DFT results

| compound | space group | case | functional | remark | result | observed |
|---|---|---|---|---|---|---|
| FeV2S6 | C2/m | -1% uniaxial deformation along [010] | r²SCAN+D3(BJ) | - | volume 17 Å³ per atom | - |
| La2WO6 | Pmn21 | - | HSE06 | - | calculated smallest direct gap 4.367 eV; hole mass (harmonic mean over directions) 2.461 m_e | - |
| Na2UO4 | Cmmm | - | LDA+U | - | volume 16 Å³ per atom | Na2UO4 (Pccn): volume = 14.49 Å³/atom (diffraction) |
| LaNbO4 | I41/amd | - | MACE-MPA-0 (machine-learned potential) | - | shear modulus (Hill average) 31.26 GPa; Young's modulus (Hill average) 85.06 GPa; elastic constant C11 166.4 GPa; elastic constant C12 48.09 GPa; elastic constant C13 69.47 GPa; elastic constant C33 223.1 GPa | - |
| Mo5Ni4 | I4/mmm | uniaxially strained by +2% along [110], zero transverse strain | r²SCAN | - | mean distance to the nearest neighbour 2.587 Å; shortest distance from Ni to its first shell of neighbours 2.577 Å; longest distance from Ni to its first shell of neighbours 2.800 Å | - |
| Fe2PtPd | Pmmm | - | RPA@PBEsol | doubtful: it includes the strain energy of another functional's geometry | formation energy -0.3 eV per atom | - |
| Cs2NaSbF6 | Fm-3m | - | PBE0 | - | calculated smallest direct gap 6.382 eV; median energy of the optical transitions 13.65 eV | - |
| CClN | Pmmn | pressurized to 4.5 GPa | LDA | - | lowest optical phonon at the zone centre (negative if imaginary) 114.9 cm⁻¹ | - |
| TaW2Ti4Nb2 | C2/m | - | MACE-MPA-0 (machine-learned potential) | - | bulk modulus 143 GPa | - |
| BeCd2Te2Se | Cm | - | HSE12 | - | calculated smallest direct gap 1.908 eV | - |
| Ga2AlB2P5 | R3m | -1% uniaxial deformation along [0001] | PBEsol | - | electron effective mass 0.43 electron masses | - |
| PtGe6S2Se5 | C2/m | at 2 GPa | PBEsol | - | volume 20 Å³ per atom | - |
| TiMoS2Te2 | P-6m2 | +1.5% (0001) biaxial strain | rev-vdW-DF2 | - | volume 22 Å³ per atom | - |
| NbWMoSe6 | P3m1 | - | HSEsol+SOC | - | calculated band gap 0.0 eV | - |
| Ti2Ta5 | I4/mmm | - | EAM (force field) | - | shear modulus (Hill average) 58.16 GPa; Young's modulus (Hill average) 155.4 GPa; elastic constant C11 210.5 GPa; elastic constant C12 137.0 GPa; elastic constant C13 133.6 GPa; elastic constant C33 194.2 GPa | - |
| Sr4RhAg3 | R-3m | - | vdW-DF-C09 | - | formation energy -0.3 eV per atom | - |
| Rb4HfS4 | I-42m | - | rMGGAC | - | electron effective mass 0.68 electron masses | - |
| GaB7N8 | Imm2 | - | r²SCAN+D3(BJ) | - | hole mass (harmonic mean over directions) 0.785 m_e | - |
| MnFeGe | P63/mmc | pressurized to 9 GPa | r²SCAN | doubtful | volume 12 Å³ per atom | - |
| Ni2Cr3O8 | Cmc21 | - | PBE+U | - | formation energy -1.8 eV per atom | - |
| Pt | R-3m | - | LDA (VWN) | - | density of states within about 0.2 eV of the Fermi level 1.821 states/eV per atom; mean Fermi velocity 3.556 10⁵ m/s | - |
| Sc6Ga2N | Fm-3m | - | MACE-MPA-0 (machine-learned potential) | - | shear modulus (Hill average) 53.60 GPa; Young's modulus (Hill average) 130.8 GPa; elastic constant C11 126.8 GPa; elastic constant C12 53.37 GPa; elastic constant C44 69.09 GPa; Poisson's ratio (Hill average) 0.220 | - |
| La3Cu3Sb4 | I-43d | pressurized to 6 GPa | MS-PBEl | - | volume 22 Å³ per atom | - |
| Ca2Co2CuO5 | Amm2 | +1% (001) biaxial strain | PET-OMat-S (machine-learned potential) | - | volume 13 Å³ per atom | - |